Crystal & Symmetry & Method & Remark & Result & measured \\
\hline
tetragonal GeS$_2$ & I$\bar{4}$2d, tetragonal & r²SCAN+rVV10 & - & volume 23.3 Å³/atom & volume = 22.88 Å³/atom (diffraction) \\
Cu$_5$V$_2$O$_{10}$ & C2/m, monoclinic & r2SCAN & - & calculated least direct gap 0.85 eV & - \\
Ti$_3$Pt$_4$Sb$_4$ & P$\bar{4}$3m, cubic & r2SCAN & - & volume 21.4 Å³/atom & - \\
CuMn2Ge2O6(OH)4 & P21/c & PBE0 & - & calculated band gap 4.11 eV & - \\
EuPtIn & Pnma & r2SCAN & - & volume 23.4 Å³/atom & - \\
K$_6$Ca(NO$_3$)$_8$ & R3m, rhombohedral & r²SCANh & - & net magnetic moment 0.00 μB/atom & - \\
Cs2CrI4 & P-1 & r²SCAN+rVV10 & - & formation energy -1.25 eV/atom & - \\
BaMn$_2$Sb$_2$ & I4/mmm, tetragonal & r2SCAN & - & formation energy -0.75 eV/atom & - \\
Pa-Pd-In compound PaPd2In & P6_3/mmc & r2SCAN & the magnetic order is undecided & net magnetic moment 0.13 μB/atom & - \\
PbAu2Cl4 & P4/mmm & HSE06 & - & formation energy -0.66 eV/atom & - \\
CaCu$_2$O$_3$ & Pmmn, orthorhombic & r2SCAN & - & largest atomic moment 0.51 μB; magnetisation 0.00 T; lead of parallel spins over the best other order -116 meV per magnetic atom & ordered moment = 0.2 μB (for Cu) \\
LiCo$_6$Ge$_4$P$_2$ & P6/mmm, hexagonal & PBE & - & formation energy -0.36 eV/atom & - \\